* orthorhombic Hf1 Si2 Ti1 [Pmc2_1, No. 26], uniaxially strained by -1.2% along [100]: optB88-vdW near-Fermi-level density of states (DOS, window half-width ≈ 0.2 eV) 0.288 states/eV per atom
* CoNiGeSi [P21/m]: DFT-PBE volume 12.8 A^3/atom
* Mo1 Se4 W1, 2D sheet: DFT (r2SCAN) (remark: doubtful: it includes the strain energy of another functional's geometry) enthalpy of formation -0.67 eV atom⁻¹
* hexagonal cadmium monosulfide: MACE-MPA-0+D3(BJ) (machine-learned potential) Voigt–Reuss–Hill shear modulus 11.34 GPa, E_VRH 31.86 GPa, elastic stiffness c11 71.05 GPa, elastic stiffness c12 53.87 GPa, elastic stiffness c13 40.72 GPa, elastic stiffness c33 88.54 GPa; vs lab value: shear modulus = 15 GPa (hexagonal, 293 K, polycrystal average from single-crystal data), Young's modulus = 41 GPa (polycrystal, 298 K), C11 = 90.7 GPa, C12 = 52.1 GPa (hexagonal (6mm), single crystal), C13 = 45.67 GPa (hexagonal, single crystal, 298 K), C33 = 93.8 GPa (hexagonal, single crystal, constant electric field)
* Cd3Hg3Zn2Se8 [Cmm2]: DFT (LDA) enthalpy of formation -0.41 eV atom⁻¹
* orthorhombic CaCl2 [Pnnm], +1% biaxial strain in the (100) plane: hybrid DFT (HSE06) theoretical minimum direct band gap 7.115 eV; vs lab value: unstrained CaCl2 (Pnnm): band gap = 10.5 eV (single crystal, XPS and quantum yield)
* hexagonal Mn2 Se1 Te1 [P-6m2, No. 187], -1.2% (0001) biaxial strain: DFT-PBE largest atomic spin magnetic moment 3.858 Bohr magnetons, energy difference ΔE with respect to the unstrained lattice 2.155 meV per atom, ⟨σ∥⟩ (tension positive) -1.027 GPa
* trigonal HgTe (mercury(II) telluride) [P3_221, No. 154], +1% (0001) biaxial strain: DFT-PBE ε⊥ (normal to the (0001) plane) -0.399 %
* orthorhombic B4 Co1 Lu2 Ru5 [Cmmm, No. 65]: DFT-PBEsol volume 12.3 A^3/atom
* tetragonal Al2 Co2 Pt1 [I4/mmm, No. 139]: LAK near-Fermi-level density of states (DOS, window half-width ≈ 0.2 eV) 0.407 states/eV per atom, spin polarisation of the electronic states near the Fermi level -27.30 %, largest atomic spin magnetic moment 1.675 Bohr magnetons
* PdTe2 (palladium ditelluride), 2D sheet: GLLB-SC (remark: doubtful) electron effective mass 0.48 mₑ
* LiBS2 [P3m1]: DFT-PBEsol (remark: doubtful: the k-points may have missed a band edge, or a crossing of bands) theoretical band gap 0.71 eV
* corundum-type In2O3 [R-3c]: DFT (LDA) enthalpy of formation -1.93 eV atom⁻¹; vs lab value: formation enthalpy = -925.92 kJ/mol (α, 298 K)
* tetragonal C2 Mo1 Ta1 [P4/mmm, No. 123]: DFT-PBE (remark: without LO-TO splitting) top zone-centre optical mode 590 cm^-1
* SnO (tin(II) oxide), 2D sheet: SCAN electron affinity (EA) 3.20 eV
* cubic As (arsenic) [Pm-3m, No. 221]: DFT (LDA) volume 19.3 A^3/atom; vs lab value: As (R-3m): volume = 21.52 Å³/atom (299 K, diffraction)